DFT results

formula & symmetry & functional & average volume per atom [Å^3/atom] & observed \\
\hline
KBiSe$_2$ & Fd-3m & r²SCAN+rVV10 & 29.7 & KBiSe2 (R-3m): volume 30.22 Å³/atom (298 K, diffraction) \\
BeScAlO$_4$ & Pnma & r²SCAN & 9.8 & - \\